Calculated properties

| Crystal | Space group | Case | expt. | Functional | Remark | Volume [Å³ per atom] |
|---|---|---|---|---|---|---|
| hexagonal intermetallic Ni3Au | P63/mmc, hexagonal | - | - | HSE06 hybrid DFT | doubtful | 13.4 |
| rhombohedral C4Cl3CoO4Si | R3, rhombohedral | - | - | vdW-DF-C09 | - | 17.1 |
| tetragonal intermetallic Fe3PtNi12 | P4/mmm, tetragonal | - | - | r2SCAN meta-GGA | - | 11.1 |
| cubic intermetallic MnAl | Pm-3m, cubic | - | - | SCAN | - | 13.6 |
| Fe2AsI | R3m | at 1.5 GPa | - | rev-vdW-DF2 | - | 19.4 |
| H4CoNBr3 | P63 | - | - | r2SCAN meta-GGA | - | 16.6 |
| orthorhombic hafnium titanium vanadium oxide (Hf2TiVO8) | Pmm2, orthorhombic | under an applied pressure of 1.5 GPa | - | SevenNet-l3i5 (machine-learned potential) | - | 12.8 |
| tetragonal Ga4NPAs2 | I-42m, tetragonal | - | - | PET-OMAD-S (machine-learned potential) | - | 18.7 |
| monoclinic HfZr2PdNi3Sb4 | Pm, monoclinic | (001) plane strained biaxially by +1.6% | - | PET-OMat-S (machine-learned potential) | - | 19.9 |
| orthorhombic intermetallic TaW7 | Immm, orthorhombic | - | - | GAM | - | 16.2 |
| orthorhombic Zr3NiGe2Si2 | Pmm2, orthorhombic | - | - | DFT (PBEsol) | - | 16.8 |
| monoclinic C6Cl4S4 | P21/c, monoclinic | - | - | HSE06+D3(BJ) | - | 20.0 |
| cubic intermetallic Mo3Hg | Pm-3n, cubic | - | - | HSE06 hybrid DFT | - | 16.2 |
| cubic W | Fm-3m, cubic | - | W (Im-3m): volume 15.85 Å³/atom (298 K, diffraction) | vdW-DF3-opt1 | - | 16.1 |
| hexagonal Ti4SnSiC2 | P-6m2, hexagonal | -1% uniaxial deformation along [11-20] | - | MACE-MPA-0 (machine-learned potential) | - | 13.9 |
| rhombohedral tin bismuth selenide (SnBiSe3) | R-3, rhombohedral | (0001) plane strained biaxially by -0.8% | - | PET-OMat-S+D3(BJ) (machine-learned potential) | - | 28.3 |
| Cs2Rb2TeSe | C2/c | Imm2 order | - | DFT (PBEsol) | doubtful: it relaxed to a cell whose proportions differ from the given one's by over 8% | 48.7 |
| trigonal hafnium zirconium molybdenum nitride (HfZrMo2N4) | P3m1, trigonal | - | - | rev-vdW-DF2 | - | 13.2 |
| monoclinic Cs2TiF2Br4 | C2/m, monoclinic | - | - | HSE06 hybrid DFT | - | 34.3 |
| IrSn8 | P-62m | - | - | HSE06 hybrid DFT | - | 25.6 |
| tetragonal intermetallic Mg2Sc2Nb | I4/mmm, tetragonal | - | - | DFT (PBEsol) | - | 21.4 |
| FeCo5Ga4 | P4/mmm | -0.8% biaxial strain in the (100) plane | - | DFT (PBEsol) | - | 11.3 |
| CoPt7 | I4/mmm | - | - | EAM (force field) | - | 14.5 |
| monoclinic intermetallic Ni2AgCu5 | C2/m, monoclinic | (010) plane strained biaxially by -1% | - | DFT (PBEsol) | - | 11.6 |
| Pd3Se | Cmcm | - | - | DFT (PBEsol) | - | 15.9 |
| SnMo2S4Te2 | Cm | - | - | r2SCAN+rVV10 | - | 23.6 |
| rhombohedral intermetallic Sc3Fe2Cu6Ni | R-3m, rhombohedral | - | - | PET-OMat-S (machine-learned potential) | - | 14.2 |
| TiRuRhIn | F-43m | - | - | DFT (PBEsol) | - | 15.1 |
| monoclinic yttrium silver sulfide (YAgS2) | C2/m, monoclinic | - | - | LAK | - | 24.7 |
| tetragonal intermetallic ZrRhAl5 | P4/mmm, tetragonal | - | - | AM05 | - | 16.7 |
| cubic cobalt copper antimonide (CoCuSb) | F-43m, cubic | - | - | DFT-LDA | - | 15.8 |
| Mg2CdZn2Se5 | I-4m2 | +3.6% uniaxial strain along [100] | - | HSE06 hybrid DFT | - | 25.8 |